Calculations on Hf2CSe [P6_3/mmc] with r²SCAN yield a C33 of 335.5 GPa, a C44 of 136.0 GPa, a νH of 0.213, a longitudinal wave speed cL in a polycrystal of 5.332 km s⁻¹, a transverse sound velocity vt of the polycrystalline aggregate of 3.219 km s⁻¹ and a θD from elastic constants of 422.4 K. With GGA-PBEsol, we obtain for magnesium hexafluorostannate [Fm-3m] a cell volume per atom of 15.4 Å3/atom. With MACE-MPA-0 (machine-learned potential), we obtain for La3Ga4 [Immm] a cell volume per atom of 26.3 Å3/atom. Calculations on As4S2TeSeCl4 [Cm] with HSE06+D3 yield a computed minimum direct energy gap of 1.852 eV. Calculations on Hf5Se4 [I4/m] with r2SCAN+SOC yield a cell volume per atom of 21.1 Å3/atom. Calculations on POF [P2_1] (+3.6% [001] uniaxial strain, lateral dimensions fixed) with rVV10 (remark: doubtful) yield a direction-averaged hole mass mh (harmonic mean) of 1.249 m0. With rVV10, we obtain for Sn2H2Cl4 [P2_1/c] (under 0.5 GPa) a cell volume per atom of 23.5 Å3/atom. Calculations on MgTiBr6 [R-3] with HISS yield a bulk modulus K of 24 GPa. Calculations on C16H11ITe [P1] with r2SCAN+D4 yield an enthalpy of formation of 0.03 eV atom⁻¹. Calculations on Ba4Sn2Sb5 [P2/m] with r²SCAN yield a crystal density of 5.811 g cm⁻³, an avg. NN distance rNN of 3.174 Å, a unit-cell parameter a of 8.094 Å, a length of lattice vector b of 5.121 Å, a c-axis lattice parameter of 9.668 Å and a cell angle beta (conventional cell) of 95.63 °. With r²SCAN, we obtain for BaAg2VTeS2Se [P1] a mean density of states in a window of roughly ±0.2 eV centred on EF of 0.377 states/eV per atom, a spin polarisation in the vicinity of the Fermi level of 100 % and a largest single-site spin moment (m_max) of 1.174 μ_B. Calculations on silver zinc tin sulfide [Ama2] with r²SCAN yield a unit-cell parameter a of 8.108 Å, a length of lattice vector b of 8.217 Å, a c-axis lattice parameter of 11.03 Å, a crystal density of 4.775 g cm⁻³ and an avg. NN distance rNN of 2.398 Å. Experiment gives Ag2ZnSnS4 (pirquitasite, I-4) a density of 4.822 g/cm³ (X-ray density, natural mineral). Calculations on K2InBr4Cl [I4mm] with GGA-PBEsol yield a cell volume per atom of 34.8 Å3/atom. Calculations on TaMoIr6 [P-6m2] with GGA-PBEsol yield a cell volume per atom of 14.4 Å3/atom. Calculations on FePtCu2 [I-4m2] with GGA-PBEsol yield a C33 of 259.6 GPa, a C44 of 96.22 GPa, a νH of 0.350, a longitudinal wave speed cL in a polycrystal of 4.775 km s⁻¹, a transverse sound velocity vt of the polycrystalline aggregate of 2.295 km s⁻¹ and a θD from elastic constants of 331.6 K. With LAK, we obtain for SrMg2As2O8 [R-3] (remark: doubtful: it includes the strain energy of another functional's geometry) an enthalpy of formation of -2.39 eV atom⁻¹. Calculations on CaAlBSnO6 [R3] with HSE06 (remark: doubtful: it includes the strain energy of another functional's geometry) yield an enthalpy of formation of -2.47 eV atom⁻¹. With GGA-PBEsol, we obtain for InSnO3 [P-31m] (-2.4% (0001) biaxial strain, out-of-plane dimension fixed) an onset energy of strong light absorption (abs. coeff. 10/μm) of 2.925 eV, a reflectance at 589 nm of 16.34 %, a 589 nm refractive index of 2.333, an imaginary part of the refractive index at 589 nm of 0.217, a 193 nm refractive index of 1.805 and an imaginary part of the refractive index at 193 nm of 0.782. Calculations on Mn2AlB2 MAB phase [Cmmm] (-1.2% biaxial strain in the (100) plane) with SevenNet-0 (machine-learned potential) yield a cell volume per atom of 9.0 Å3/atom. When unstrained Mn2AlB2 (Cmmm) is measured, the volume is 9.35 Å³/atom (diffraction). Calculations on wurtzite BP [P63mc] with GGA-PBEsol yield a cell volume per atom of 11.5 Å3/atom. Experiment gives BP (F-43m) a volume of 11.77 Å³/atom (diffraction). Calculations on Mo3Ru2Ni [P-6m2] with HSE06 yield a minimum optical phonon frequency ω_min at the Γ point (imaginary modes negative) of 67.17 cm-1. With TM, we obtain for SmCuO3 [Pm-3m] a mean density of states in a window of roughly ±0.2 eV centred on EF of 1.478 states/eV per atom, a spin polarisation in the vicinity of the Fermi level of 85.47 % and a largest single-site spin moment (m_max) of 5.041 μ_B. Calculations on TiSSe [Cm] (on the lattice of VSSe) with rev-vdW-DF2 yield a mean density of states in a window of roughly ±0.2 eV centred on EF of 0.364 states/eV per atom. With optB86b-vdW, we obtain for Na4CdZnSn2 [C2/m] a mean density of states in a window of roughly ±0.2 eV centred on EF of 0.191 states/eV per atom. Calculations on palladium diselenide [P2_1/c] (ε_biax = -3% in the (010) plane) with optB88-vdW yield a cell volume per atom of 21.4 Å3/atom. Experimentally, unstrained PdSe2 (Pbca) has a volume of 21.20 Å³/atom (diffraction). Calculations on MnCuZn6 [P4/mmm] with LDA yield a mean density of states in a window of roughly ±0.2 eV centred on EF of 0.380 states/eV per atom, a spin polarisation in the vicinity of the Fermi level of -25.43 % and a largest single-site spin moment (m_max) of 2.717 μ_B. With GGA-PBEsol, we obtain for Mn2Mo2Cr3Ru [Pmmm] (under 9 GPa) a mean density of states in a window of roughly ±0.2 eV centred on EF of 1.007 states/eV per atom, a spin polarisation in the vicinity of the Fermi level of 19.80 % and a largest single-site spin moment (m_max) of 2.632 μ_B. Calculations on BeMg2SeTe2 [Imm2] (ε_biax = -2.4% in the (010) plane) with HSEsol yield a computed band gap of 2.11 eV. With MACE-MPA-0 (machine-learned potential), we obtain for SrPtGa6 [P4/mmm] a bulk modulus K of 63 GPa. With GGA-PBEsol, we obtain for beta-titanium a mean density of states in a window of roughly ±0.2 eV centred on EF of 2.158 states/eV per atom and an average vF of 3.111 10⁵ m/s. With GGA-PBEsol, we obtain for ordered Sn2ZnS1.5Se1.5 [C2/m] a cell volume per atom of 22.5 Å3/atom. With HSE06, we obtain for HfRhIn5 [P4/mmm] a mean density of states in a window of roughly ±0.2 eV centred on EF of 0.305 states/eV per atom.